Simulation summary

NiAs-type AlAs (space group P63/mmc) was studied in sX-LDA, where its calculated band gap equals 0.00 eV. Experiment gives AlAs (zinc blende, F-43m) a band gap of 2.2 eV (300 K).
MgHfN2 (space group R-3m) (-1% uniaxial strain along [0001]) was studied in HSE06, where its calculated band gap equals 1.86 eV.
Cs3HO4Se (space group P-43m, cubic) was studied in HSE06, where its calculated band gap equals 3.07 eV.
Within DD-r2SCANH, double perovskite Ba2MgMoO6 is found to have a calculated band gap of 4.22 eV. In the lab, it shows a band gap of 2.7 eV (powder, diffuse reflectance).